Computed values

molybdenum manganese iron boride (MoMn4Fe18B6) (space group F-43m, No. 216)
functional: GGA-PBE
magnetic moment: 1.17 μB per atom

PbTiO3 (space group P4mm), +2.4% biaxial strain in the (001) plane
functional: r²SCAN
volume: 12.7 Å³ per atom
lab value: unstrained PbTiO3 (P4mm): volume = 12.62 Å³/atom (298 K, diffraction)

CdSnCu2S4 (space group C2)
functional: PBE+D3(BJ)
density of states within about 0.4 eV of the Fermi level: 0.418 states/eV per atom

lanthanum bismuth iron oxide (LaBiFe2O6) (space group R32, No. 155)
functional: SevenNet-0 (machine-learned potential)
lowest optical phonon at the zone centre (negative if imaginary): -110.9 cm⁻¹

Ta3NbC4 (space group Pmmm), +1.5% uniaxial strain along [001], other dimensions held
functional: GGA-PBEsol
remark: doubtful: the k-mesh, or the interpolation on it, may be too coarse
density of states within about 0.2 eV of the Fermi level: 0.320 states/eV per atom

rocksalt hafnium nitride (space group Fm-3m, No. 225)
functional: GGA-PBEsol
lattice constant a: 4.502 Å
density: 14.02 g/cm³
mean distance to the nearest neighbour: 2.251 Å
lab value: a = 4.525 Å (rock-salt), density = 13.8 g/cm³

copper zirconium phosphide (Cu2ZrP2) (space group P-3m1, No. 164), (0001) in-plane biaxial strain of +1.6%, no out-of-plane cell relaxation
functional: MACE-MPA-0 (machine-learned potential)
energy relative to the unstrained cell: 7.132 meV/atom
mean in-plane stress, positive in tension: 4.423 GPa

ordered Hf0.25Ti0.75O2 (space group C2/m, No. 12), (001) plane strained biaxially by +1.2%
functional: GGA-PBEsol
energy relative to the unstrained cell: 3.107 meV/atom
mean in-plane stress, positive in tension: 3.855 GPa

SnGeSiO6 (space group P2, No. 3)
functional: r²SCAN
formation energy: -2.05 eV per atom

BaAl2HfO6 (space group R32)
functional: PBEsol+U
calculated band gap: 3.19 eV

rutile magnesium fluoride, (001) plane strained biaxially by +2%
functional: GGA-PBEsol
calculated band gap: 6.59 eV
lab value: unstrained MgF2 (P42/mnm): band gap = 12.0 eV

Na2PtH4 (space group I4/mmm)
functional: r2SCAN+rVV10
volume: 12.4 Å³ per atom
lab value: volume = 13.49 Å³/atom (diffraction)

Sb2GaP3 (space group P3m1, No. 156)
functional: SCAN
remark: doubtful: the gap is so narrow that the bands may be inverted
hole mass (harmonic mean over directions): 0.432 m_e

fluorite TiO2 (space group Fm-3m)
functional: LDA
formation energy: -3.18 eV per atom
lab value: TiO2 (phase not stated): formation enthalpy = -939.7 kJ/mol (298.15 K)

Ge2Si (space group P3m1, No. 156), uniaxial strain ∥ [11-20]: +1.5%
functional: Tersoff (force field)
volume: 21.9 Å³ per atom

titanium tantalum oxide (TiTaO4) (space group Cmmm, No. 65)
functional: GGA-PBEsol
density: 7.298 g/cm³
mean distance to the nearest neighbour: 1.997 Å
lattice constant a: 6.619 Å
lattice constant b: 6.748 Å
lattice constant c: 2.984 Å
mean distance from the Ta site to its 6 nearest neighbours: 2.012 Å